DFT results

Compound  Space group  System  Theory  net spin moment [Bohr magnetons per atom]  measured
Co$_{3}$Rh  Cmmm  +1.6% (010) biaxial strain, out-of-plane dimension fixed  revPBE  1.50  -
PdNi$_{3}$  Fm-3m  -  DFT (PBEsol)  0.55  Ni0.75Pd0.25 (alloy, Fm-3m): saturation moment per atom 0.59 μB
Fe2Co  Fmmm  +0.75% biaxial strain in the (010) plane  DFT (PBEsol)  2.23  -
L10 MnPt  -  at 10 GPa, starting from the P4/mmm structure  DFT (PBEsol)  2.13  -
CsCoCrF7  Cmcm  -  DFT (r2SCAN)  0.00  -
V$_{2}$NiP$_{2}$O$_{10}$  P2$_{1}$/c  -  DFT (r2SCAN)  0.27  -
Fe$_{3}$LaBa$_{2}$O$_{9}$  P-3m1  at 5 gigapascals  DFT-LDA  0.62  -
Pd$_{8}$CoFe$_{3}$  P2/m  -  DFT-LDA  1.14  -